1. 1T-platinum diselenide, -1.2% biaxial strain in the (0001) plane: r²SCAN+rVV10 (remark: doubtful: it relaxed to a cell whose proportions differ from the given one's by over 8%) atomic volume 21 Å³ per atom; vs experiment: unstrained PtSe2 (P-3m1): volume = 20.18 Å³/atom (diffraction)
2. RhCo$_{2}$Ni [Pmm2, orthorhombic]: PET-OMat-S (machine-learned potential) atomic volume 12 Å³ per atom